Calculated properties

crystal; space group; theory; calculated band gap [eV]; expt.
CdZnF4; #88; hybrid DFT (HSE06); 5.89; -
Na4Se3S; #156; hybrid DFT (HSE06); 1.59; -
C10H20Br2GeS4; #13; hybrid DFT (HSE06); 3.68; -
CeThN3H; #156; hybrid DFT (HSE06); 2.23; -
CsKFe4S6; #38; hybrid DFT (HSE06); 2.45; -
NbVAs2; #62; DFT (r2SCAN); 0.00; -
YPdIn; #189; DFT (r2SCAN); 0.00; -
C10H14Cl4CoN4; #15; hybrid DFT (HSE06); 3.99; -
MgCdSeS; #156; GW (G0W0 from r2SCAN); 2.95; -
Ba4CoTaO8; #65; hybrid DFT (HSE06); 3.09; -
AgIn5Se8; #111; hybrid DFT (HSE06); 1.18; band gap = 1.1 eV (polycrystal, UV-vis absorption edge)
TcI3Br; #11; hybrid DFT (HSE06); 1.14; -
ZrFeCo; #74; DFT (r2SCAN); 0.00; -
Fr5AgO2Se; #123; hybrid DFT (HSE06); 1.80; -
Fr2LiAl3F12; #166; hybrid DFT (HSE06); 9.27; -
Sr3Al2N4; Pnna; hybrid DFT (HSE06); 3.01; -